Simulation summary

[r²SCAN, from the optical spectrum] rhombohedral UHf3N4 (R-3m): free-carrier plasma frequency ωp = 5.62 eV
[DFT-HSE06] monoclinic NaBiO2 (C2/c): smallest vertical energy difference, up to 5 eV, between the electron band and the next band near the conduction band edge in HSE06 = 1.40 eV
[DFT-r2SCAN] orthorhombic Sc3Ni2Si3 (Cmcm): mean atomic volume = 15.6 A^3/atom; vs measured: volume 15.80 Å³/atom (diffraction)
[DFT-r2SCAN] cubic ThRu3C (Pm-3m): bulk modulus B0 = 235 GPa